- tetragonal zirconium diarsenide (ZrAs$_{2}$) (space group No. 140): DFT (r2SCAN) atomic volume 19.8 Å³ per atom; vs measured: ZrAs2 (Pnma): volume 18.87 Å³/atom (diffraction)